First-principles data

Compound, Symmetry, Case, experiment, Functional, Remark, Result
chalcopyrite copper indium selenide, No. 122, "substitutional Be impurity at the Cu site (Be_Cu), 25% Be doping", -, r2SCAN+rVV10, -, calculated gap between filled and empty levels 0.000 eV
Cr, Im-3m, "Sb substituting for Cr, 1 in 32", -, HSE06, -, substitution energy 0.92 eV
In2Al5P4As3, No. 160, "neutral As vacancy (V_As) (site 3 of 3), calculated in a cell of 42 atoms", -, HSE06, -, calculated gap between filled and empty levels 0.000 eV; largest spin moment on one atom 0.153 μB
Ba2N2At, No. 15, "(010)-oriented surface, d_slab = 8.8 Å", -, rev-vdW-DF2, doubtful: it includes the strain energy of another functional's geometry, surface energy 0.53 J/m²
Zr6NbC7, No. 166, -, -, r2SCAN, -, density of states within about 0.4 eV of the Fermi level 0.196 states/eV per atom
Ni2SiO4 (dinickel orthosilicate), No. 227, -, "Ni2SiO4 (Pnma): ordered moment 2.08 μB (for Ni, the larger of two sites' moments, at 2 K, by neutron diffraction, on a powder)", r2SCANh, -, calculated widest gap near the Fermi level 4.045 eV; calculated gap between filled and empty levels 4.045 eV; largest spin moment on one atom 1.726 μB
FeCoNi, No. 62, -, "Fe0.3333Co0.3333Ni0.3333 (alloy, Fm-3m): saturation moment per atom 1.7 μB (5 K, SQUID magnetometry)", HISS, -, net magnetic moment 1.91 μB per atom
ScGa2AlO6, No. 15, "(001)-oriented surface, d_slab = 5.2 Å", -, HSE06, -, surface energy 1.13 J/m²